Experimentally, CuFSeSr (P4/nmm) has an optical gap of 2.8 eV (at an unstated temperature, by optical transmission, on a film). Calculations on CuFSeSr (P4/nmm, no. 129) ((001) biaxial strain, ε = +1.5%) with RS-DDH yield a calculated smallest valence-to-conduction band gap at the same k-point of 2.540 eV and a median ħω of optical transitions of 7.101 eV.

With HSE06, we obtain for V2CoIrSi2 (P-4m2) (on the lattice of Nb2CoIrSi2) a calculated smallest valence-to-conduction band gap at the same k-point of 1.469 eV.

Calculations on Pt5Ga3 intermetallic (Pbam, no. 55) (ε = -3% along [001], all other strain components zero) with PBEsol yield a calculated band gap E_g of 0.00 eV.

Calculations on ordered Bi2S1.5Te1.5 (R3m, no. 160) with MACE-MPA-0+D3(BJ) (machine-learned potential) yield a volume of 29.6 Å3/atom.

With rVV10, we obtain for barium strontium hafnium sulfide (BaSrHfS4) (Cmmm, no. 65) (remark: doubtful: it includes the strain energy of another functional's geometry) a relative energy vs. I4mm ordering of 0.276 meV per atom.

Calculations on Ta2Mo3 intermetallic (C2/m, no. 12) with MACE-MPA-0 (machine-learned potential) yield a modulus of rigidity (Hill average) of 97.45 GPa, an isotropic Young's modulus in the Voigt–Reuss–Hill (VRH) scheme of 262.9 GPa, a polycrystalline Poisson's ratio ν (Hill average) of 0.349, an isotropic aggregate V_P of 5.700 km/s, a transverse acoustic velocity v_T in polycrystalline form of 2.745 km/s and a Θ_D (elastic) of 359.6 K.

With MACE-MPA-0 (machine-learned potential), we obtain for GePSb2Sc4 (P-3m1, no. 164) a volume of 22.4 Å3/atom.

With r²SCAN+D3(BJ), we obtain for Se7Sn2TeZr2 (Pm, no. 6) a mass per unit volume of 5.611 g/cm³, an avg. NN distance r_NN of 2.705 Å, a unit-cell parameter a of 6.801 Å, a b of 3.789 Å, a cell length c of 12.64 Å and a lattice parameter β (conventional cell) of 91.23 deg.